{"formula": "CdZn3Se2Te2", "sg": "R3m", "xc": "Stillinger-Weber (force field)", "volume [Å³/atom]": 26.7}
{"formula": "Pt5Pb", "sg": "Cmmm", "xc": "GAM", "DOS within ~0.2 eV of EF [states/eV per atom]": 1.022}
{"formula": "ordered In0.4Al0.6Sb", "sg": "Imm2", "xc": "BLYP+D3(BJ)", "remark": "doubtful: it includes the strain energy of another functional's geometry", "enthalpy of formation [eV atom⁻¹]": -0.17}
{"formula": "ordered Cs1.5Rb0.5Se", "sg": "P-4m2", "xc": "r2SCAN", "lowest ω_opt(Γ) (< 0 if imaginary) [cm^-1]": 39.58, "directionally averaged lattice thermal conductivity κL at 300 K [W/mK]": 0.898, "lattice thermal conductivity perpendicular to the c axis at 300 K [W/mK]": 0.923, "lattice thermal conductivity κL along c at 300 K [W/mK]": 0.850, "κl,avg (300 K, no isotope scattering) [W/mK]": 0.899}
{"formula": "Mn4Zn3GaSi4", "sg": "Amm2", "case": "on the lattice of Mn4Zn3GaGe4", "xc": "HSE06", "net magnetization [μB per atom]": 1.29}
{"formula": "Na2Li2HfO4", "sg": "C2/m", "xc": "MACE-MPA-0 (machine-learned potential)", "enthalpy of formation [eV atom⁻¹]": -2.46}
{"formula": "AgBi3S6", "sg": "P-1", "xc": "PBEsol", "bulk modulus B [GPa]": 50}
{"formula": "In3Al2NAs4", "sg": "R3m", "xc": "PBEsol", "volume [Å³/atom]": 23.2}
{"formula": "Mg2Zn3CdO6", "sg": "P1", "xc": "MACE-MPA-0+D3(BJ) (machine-learned potential)", "polycrystalline shear wave velocity [km/s]": 2.701, "Debye characteristic temperature from elastic data [K]": 388.6}
{"formula": "Na3Li3H4At2", "sg": "C222", "xc": "PBEsol", "vL (polycrystal) [km/s]": 3.198, "polycrystalline shear wave velocity [km/s]": 1.853, "Debye characteristic temperature from elastic data [K]": 237.0}
{"formula": "Nb", "sg": "Fddd", "case": "at 9 GPa", "xc": "r2SCAN", "volume [Å³/atom]": 17.5, "lab value": "Nb (Im-3m) at ambient pressure: volume 18.07 Å³/atom (diffraction)"}
{"formula": "Li3AgBr2", "sg": "I4/mmm", "xc": "MS0", "remark": "doubtful: the gap is so narrow that the bands may be inverted", "me* [m_0]": 0.06}
{"formula": "Mg3Cu2Ag3", "sg": "P-62m", "xc": "AM05", "DOS within ~0.2 eV of EF [states/eV per atom]": 0.324}
{"formula": "TiNb2Al2", "sg": "P4/mbm", "xc": "MACE-MPA-0 (machine-learned potential)", "remark": "without LO-TO splitting", "highest phonon wavenumber at q = 0 (without LO–TO splitting) [cm^-1]": 405}
{"formula": "Cu2CdSnSTe3", "sg": "Cm", "case": "at 1 GPa", "xc": "HISS+SOC", "calculated min. direct gap [eV]": 1.091}
{"formula": "hexagonal diamond silicon", "sg": "P63/mmc", "case": "biaxially strained by +3% in the (10-10) plane", "xc": "PBEsol", "remark": "without LO-TO splitting", "highest phonon wavenumber at q = 0 (without LO–TO splitting) [cm^-1]": 486, "lab value": "unstrained Si (4-layer polytype, P63/mmc): highest zone-centre phonon 516 cm⁻¹ (powder, Raman at room temperature)"}